Calculated properties

tetragonal KAgO (P4/nmm)
functional: DFT-r2SCAN
V/N: 17.1 A^3/atom
experiment: KAgO (I-4m2): volume 22.20 Å³/atom (diffraction)

Cs3TaSeTe3 (R3m)
functional: DFT-r2SCAN
remark: without LO-TO splitting
top zone-centre optical mode: 284 cm-1

tetragonal Ca4Zr3O10 (I4/mmm)
functional: DFT-HSE06
formation enthalpy: -3.21 eV per atom

tetragonal SrCaZn (P4/nmm)
functional: PET-MAD-S 1.6 (machine-learned potential)
formation enthalpy: -0.12 eV per atom

tetragonal MnAl2 (P4/mmm)
functional: rev-vdW-DF2
remark: doubtful: the cell isn't fully relaxed
V/N: 15.5 A^3/atom

hexagonal HfNi6Sn (P-6m2)
functional: rev-vdW-DF2
formation enthalpy: -0.34 eV per atom

monoclinic KRbMg3GeP4 (P2)
functional: DFT-r2SCAN
mass per unit volume: 2.592 g cm⁻³
average nearest-neighbor distance: 2.680 Å
lattice parameter a: 5.969 Å
b-axis length: 5.978 Å
c-axis length: 7.620 Å
conventional unit-cell parameter β: 111.8 degrees

CsCl-type PdIn
functional: r²SCAN+rVV10
theoretical band gap Eg: 0.00 eV
experiment: band gap 0 eV (B2, a metal, no gap)

Ga2Te5 (Cmc21)
functional: HSE06+D3(BJ)
V/N: 29.7 A^3/atom

trigonal Lu5YO9 (P3m1)
functional: PET-OMAD-S+D3(BJ) (machine-learned potential)
remark: doubtful: it relaxed to a cell whose proportions differ from the given one's by over 8%
K0: 161 GPa

CaCdBr2 (R-3m)
functional: PET-OMat-S (machine-learned potential)
remark: doubtful: it relaxed to a cell whose proportions differ from the given one's by over 8%
V/N: 47.1 A^3/atom

Cs4Ca2MgZnAs4 (I-42m)
functional: DFT-r2SCAN
V/N: 33.2 A^3/atom